* AgNiCo₂Mo₄ (Pmm2): PBEsol average volume per atom 13.4 Å^3/atom
* Ba2FeCuO4 (C2/m), at 4.5 GPa: HSE06 theoretical Eg (direct) 2.960 eV, maximum spin magnetic moment on a single atom 2.622 μB
* MnPt2 (Pnma): PBEsol theoretical Eg 0.00 eV
* As4Se3 (R-3m): r2SCAN+D3(BJ) a-axis length 3.747 Å, length of lattice vector c 39.45 Å, crystal density 5.574 g cm⁻³, average nearest-neighbor distance 2.610 Å
* RhIrBa₂As₂F₂ (P4̄m2): vdW-DF3-opt2 N(E) within ~0.2 eV of EF 0.526 states/eV per atom
* LuNiC2 (P4/nmm): r2SCAN elastic tensor component C33 401.5 GPa, elastic tensor component C44 79.28 GPa, VRH Poisson's ratio 0.273, polycrystalline longitudinal sound velocity 5.777 km/s, aggregate shear-wave velocity VS 3.230 km/s, Debye temperature ΘD from the average sound velocity 483.4 K; vs experimental value: LuNiC2 (monoclinic CDW superstructure, Cm): Debye temperature = 500 K (single crystal, calorimetric, low temperature specific heat)
* ZnBaSb₂ (P4/nmm): HSE06 theoretical Eg 0.00 eV
* Nb₅Te₂ (I4/mmm), -2% (001) biaxial strain: r2SCAN+D3(BJ) N(E) within ~0.2 eV of EF 0.809 states/eV per atom, energy difference ΔE with respect to the unstrained lattice 12.89 meV per atom, mean in-plane stress σ∥ (positive = tensile) -4.684 GPa
* AgPt₂Fe (P4/mmm): PBEsol+SOC magnetic moment per atom 0.86 μB/atom
* Cd₂RbCsSbAs (P1): LDA (remark: doubtful: it includes the strain energy of another functional's geometry) enthalpy of formation -0.40 eV/atom
* Sc5GaTe4 (I4/m), at 0.5 GPa: r2SCAN volume change -0.786 %
* tantalum digermanide (Pnma), under uniaxial strain of +1% in the [100] direction: PET-OMAD-S (machine-learned potential) energy difference ΔE with respect to the unstrained lattice 1.009 meV per atom, uniaxial stress σ (positive in tension) 1.945 GPa
* KBaMo6Te6 (P-6): LDA N(E) within ~0.4 eV of EF 0.385 states/eV per atom
* Ni₂ZrSi₂ (I4/mmm), +1% (100) biaxial strain: HSE06 theoretical Eg 0.00 eV
* Pt₂ZrSi₂ (I4/mmm), using the ZrNi₂Si₂ cell parameters: HSE06 N(E) within ~0.2 eV of EF 0.342 states/eV per atom
* Co₇RuTa₄ (P2/m): GAM N(E) within ~0.4 eV of EF 1.378 states/eV per atom, spin polarization near the Fermi level -22.50 %, maximum spin magnetic moment on a single atom 1.241 μB
* CuNi₃Co₃ (Cm): HSE06 theoretical Eg 0.00 eV
* Ni₃PdFe₂Mn₂ (C2/m): r2SCAN enthalpy of formation -0.09 eV/atom
* RuAgF6 (R-3), +2.4% uniaxial strain along [0001]: LDA theoretical Eg 0.72 eV
* Cu₂Ta₂C (R3̄m): PBEsol lowest zone-center optical phonon frequency (negative if imaginary) 91.65 cm-1
* BiCoTa₃ (P2₁/m): PET-OMat-S (machine-learned potential) enthalpy of formation 0.17 eV/atom
* Na2I3BrF2 (I4mm): PET-MAD-S 1.6 (machine-learned potential) lowest zone-center optical phonon frequency (negative if imaginary) 40.59 cm-1
* C₂₀H₁₄N₂S₆ (P2₁/c), under 1.5 GPa: PET-MAD-S 1.6+D3(BJ) (machine-learned potential) (remark: without LO-TO splitting) top zone-centre optical mode 3195 cm-1
* Nb₂LiKO₆ (R3): LDA enthalpy of formation -2.99 eV/atom
* Rb2SnH5F (I4mm): PBEsol me* 0.51 m_e
* Ba2HfO4 (I4/mmm), at 15 GPa: HSE06 (remark: doubtful: two programs disagree under PBEsol) B0 191 GPa
* NbTa3C2 (C2/m), +3% biaxial strain in the (001) plane: revTPSS N(E) within ~0.4 eV of EF 0.311 states/eV per atom
* PtFe₆Ge (P4/mmm): PET-OMat-S (machine-learned potential) lowest zone-center optical phonon frequency (negative if imaginary) 105.7 cm-1
* TiSSe (Cc): HSE06 theoretical Eg 1.98 eV
* ZnPtVLi (F4̄3m), using the LiNbPtZn cell parameters: PBEsol+DMFT long-time d-shell moment in the paramagnet (maximum over sites) 0.577 μB, max. d-shell μ_inst 2.275 μB, QP mass enhancement 1.473
* Ga₂AuAgTe₈ (P1̄): HSE06 (remark: doubtful: it relaxed to a cell whose proportions differ from the given one's by over 8%) enthalpy of formation -0.08 eV/atom
* alpha2-trititanium aluminide: optB88-vdW theoretical Eg 0.00 eV; vs experimental value: band gap = 0 eV (metallic, no gap)